1. GaTa8 (space group I4/mmm): PET-OMat-S (machine-learned potential) (remark: without LO-TO splitting) maximum zone-center phonon frequency (no LO-TO splitting) 183 1/cm
2. Zn2CdTe3 (space group Cc): GGA-PBEsol (remark: without LO-TO splitting) maximum zone-center phonon frequency (no LO-TO splitting) 183 1/cm
3. YCaGe2 (space group Amm2): GGA-PBEsol (remark: without LO-TO splitting) maximum zone-center phonon frequency (no LO-TO splitting) 226 1/cm
4. stannite-type copper zinc germanium sulfide: CHGNet 0.3.0 (machine-learned potential) (remark: without LO-TO splitting) maximum zone-center phonon frequency (no LO-TO splitting) 267 1/cm
5. mercury telluride (space group F-43m): GGA-PBEsol (remark: without LO-TO splitting) maximum zone-center phonon frequency (no LO-TO splitting) 109 1/cm; vs experiment: HgTe (zinc blende, F-43m): highest zone-centre phonon = 116 cm⁻¹ (film, 1.5 K, resonant Raman scattering)
6. Mg2Zn5STe6 (space group R3m): r²SCAN (remark: without LO-TO splitting) maximum zone-center phonon frequency (no LO-TO splitting) 372 1/cm
7. Sr2OI2 (space group Ibam), under biaxial strain of +1% in the (100) plane: r²SCAN (remark: without LO-TO splitting) maximum zone-center phonon frequency (no LO-TO splitting) 445 1/cm
8. ThLi2Rb2O4 (space group C2/m): GGA-PBEsol (remark: without LO-TO splitting) maximum zone-center phonon frequency (no LO-TO splitting) 559 1/cm
9. wurtzite gallium phosphide (space group P6_3mc), under biaxial strain of +3% in the (11-20) plane: r²SCAN (remark: without LO-TO splitting) maximum zone-center phonon frequency (no LO-TO splitting) 349 1/cm; vs experiment: unstrained GaP (F-43m): highest zone-centre phonon = 364.2 cm⁻¹ (far-infrared ellipsometry)
10. rhombohedral arsenic telluride, under biaxial strain of +0.8% in the (0001) plane: DFT-LDA (remark: without LO-TO splitting) maximum zone-center phonon frequency (no LO-TO splitting) 193 1/cm; vs experiment: unstrained As2Te3 (R-3m): highest zone-centre phonon = 198.3 cm⁻¹ (powder, 295 K, Raman scattering)
11. NiSc2Mg2 (space group I4/mmm), under biaxial strain of -1% in the (001) plane: r²SCAN (remark: without LO-TO splitting) maximum zone-center phonon frequency (no LO-TO splitting) 277 1/cm
12. CoInCu2Se4 (space group I-42m): r²SCAN (remark: without LO-TO splitting) maximum zone-center phonon frequency (no LO-TO splitting) 259 1/cm
13. In2Rh (space group I4/mcm): r²SCAN (remark: doubtful; without LO-TO splitting) maximum zone-center phonon frequency (no LO-TO splitting) 208 1/cm
14. IrCuBa2Ge6 (space group Amm2): r²SCAN (remark: without LO-TO splitting) maximum zone-center phonon frequency (no LO-TO splitting) 225 1/cm
15. ZnZr3 (space group Pm-3m): GGA-PBEsol (remark: without LO-TO splitting) maximum zone-center phonon frequency (no LO-TO splitting) 194 1/cm
16. Rh2WMg (space group P4/mmm): r²SCAN (remark: without LO-TO splitting) maximum zone-center phonon frequency (no LO-TO splitting) 291 1/cm
17. SrCa2Ga (space group P4/mmm): PET-OMat-S (machine-learned potential) (remark: without LO-TO splitting) maximum zone-center phonon frequency (no LO-TO splitting) 160 1/cm
18. PdCu (space group P-6m2): r²SCAN (remark: without LO-TO splitting) maximum zone-center phonon frequency (no LO-TO splitting) 243 1/cm
19. scheelite hafnium germanate, +1.2% strain applied along the [100] axis: GGA-PBEsol (remark: without LO-TO splitting) maximum zone-center phonon frequency (no LO-TO splitting) 765 1/cm
20. Mg2EuAs2 (space group P-3m1), -1.5% biaxial strain in the (0001) plane: GGA-PBEsol (remark: without LO-TO splitting) maximum zone-center phonon frequency (no LO-TO splitting) 286 1/cm
21. Mg4VO5 (space group I4/m): r²SCAN (remark: not the ground state; without LO-TO splitting) maximum zone-center phonon frequency (no LO-TO splitting) 560 1/cm
22. Al3In2P4Sb (space group R3m), under biaxial strain of -1% in the (11-20) plane: GGA-PBEsol (remark: without LO-TO splitting) maximum zone-center phonon frequency (no LO-TO splitting) 445 1/cm
23. Rb2PoI6 (space group I4/m): GGA-PBEsol (remark: without LO-TO splitting) maximum zone-center phonon frequency (no LO-TO splitting) 139 1/cm
24. GaInS3 (space group P2_1/m): rVV10 (remark: without LO-TO splitting) maximum zone-center phonon frequency (no LO-TO splitting) 364 1/cm
25. PtRuTiHfSb2 (space group Cc), +1.6% strain applied along the [010] axis: GGA-PBEsol (remark: without LO-TO splitting) maximum zone-center phonon frequency (no LO-TO splitting) 251 1/cm
26. Cs3FrI4 (space group Cmmm): r2SCAN+D3(BJ)-ATM (remark: without LO-TO splitting) maximum zone-center phonon frequency (no LO-TO splitting) 68 1/cm
27. Na2WOCl5 (space group I4mm): GGA-PBEsol (remark: without LO-TO splitting) maximum zone-center phonon frequency (no LO-TO splitting) 958 1/cm
28. TaPd5 (space group Cmmm), +1.6% biaxial strain in the (010) plane: r²SCAN (remark: without LO-TO splitting) maximum zone-center phonon frequency (no LO-TO splitting) 209 1/cm
29. chalcopyrite zinc silicon nitride, under biaxial strain of +2% in the (110) plane: PET-OMat-S (machine-learned potential) (remark: without LO-TO splitting) maximum zone-center phonon frequency (no LO-TO splitting) 830 1/cm
30. rock-salt cadmium oxide, (110) biaxial strain, ε∥ = -2.25%, ε⊥ = 0: GGA-PBEsol (remark: without LO-TO splitting) maximum zone-center phonon frequency (no LO-TO splitting) 313 1/cm; vs experiment: unstrained CdO (rocksalt, Fm-3m): highest zone-centre phonon = 262 cm⁻¹ (infrared measurements)
31. ZnCd3Te4 (space group I-42m): r²SCAN (remark: without LO-TO splitting) maximum zone-center phonon frequency (no LO-TO splitting) 168 1/cm
32. Sc2GeSb (space group R-3m), on the lattice of Sc2SnSb: r²SCAN (remark: without LO-TO splitting) maximum zone-center phonon frequency (no LO-TO splitting) 210 1/cm